Simulation summary

hybrid DFT (HSE06) gives a (11$\bar{2}$0) slab of wurtzite cadmium telluride (P6$_3$mc) (slab thickness = 9.2 Å) a calculated band gap of 2.48 eV. Experiment gives CdTe (P63mc) a band gap of 1.47 eV (film, UV-Vis absorption).
PBE+D3(BJ) gives BeBrCl (Ima2) a calculated band gap of 5.78 eV.
DFT (PBE) gives the (100) surface of GaAl3 (P21/m) (6.6 Å film) a calculated band gap of 0.00 eV.
vdW-DF-cx predicts that a (010) slab of sodium selenate (Na$_2$SeO$_4$) (Fddd) (slab thickness = 10.4 Å) has a calculated band gap of 3.36 eV.